DFT results

Within r²SCAN, PrZr3F15 [R3m] (remark: without LO-TO splitting) is found to have a highest Γ-point phonon frequency of 653 cm⁻¹.

Within r²SCAN+U, SrCo2(AsO4)2 [R-3] (remark: without LO-TO splitting) is found to have a highest Γ-point phonon frequency of 910 cm⁻¹.

Ba2Lu2O5 [Ima2] was studied in r²SCAN (remark: without LO-TO splitting), where its highest Γ-point phonon frequency equals 654 cm⁻¹.

ordered Cd0.25Zn0.75Se [Amm2] was studied in r²SCAN+rVV10 (remark: without LO-TO splitting), where its highest Γ-point phonon frequency equals 219 cm⁻¹.

6H-perovskite Ba3ErRu2O9 was studied in r²SCAN (remark: without LO-TO splitting), where its highest Γ-point phonon frequency equals 797 cm⁻¹.

Within r²SCAN+U, Cr(SeO3)F [P-1] (remark: without LO-TO splitting) is found to have a highest Γ-point phonon frequency of 897 cm⁻¹.

Within r²SCAN, ordered AgGaSe0.5S1.5 [C2] (remark: without LO-TO splitting) is found to have a highest Γ-point phonon frequency of 353 cm⁻¹.

BiInF6 [R-3] was studied in r²SCAN (remark: without LO-TO splitting), where its highest Γ-point phonon frequency equals 553 cm⁻¹.

Within r²SCAN+U, Ba3YFe2O9 [P3m1] (remark: without LO-TO splitting) is found to have a highest Γ-point phonon frequency of 771 cm⁻¹.

rhombohedral YOCl was studied in r²SCAN+rVV10 (remark: without LO-TO splitting), where its highest Γ-point phonon frequency equals 511 cm⁻¹.

sanguite (KCuCl3) [P2_1/c] was studied in r²SCAN+rVV10 (remark: without LO-TO splitting), where its highest Γ-point phonon frequency equals 339 cm⁻¹.

Within r²SCAN, Mg3PdO2(BO3)2 [C2/m] (remark: without LO-TO splitting) is found to have a highest Γ-point phonon frequency of 1433 cm⁻¹.

Within r²SCAN+U, K2FeP2O7 [P-42_1m] (remark: without LO-TO splitting) is found to have a highest Γ-point phonon frequency of 1185 cm⁻¹.

La3NS3 [Pnma] was studied in r²SCAN (remark: without LO-TO splitting), where its highest Γ-point phonon frequency equals 504 cm⁻¹.

La3AgSiSe7 [P6_3] was studied in r²SCAN (remark: without LO-TO splitting), where its highest Γ-point phonon frequency equals 441 cm⁻¹.

Within PBEsol+U, CaCuO2 [Cmmm] (remark: without LO-TO splitting) is found to have a highest Γ-point phonon frequency of 574 cm⁻¹. Experimentally, CaCuO2 (infinite-layer, P4/mmm) has a highest zone-centre phonon of 573 cm⁻¹ (film, 300 K, infrared reflectivity).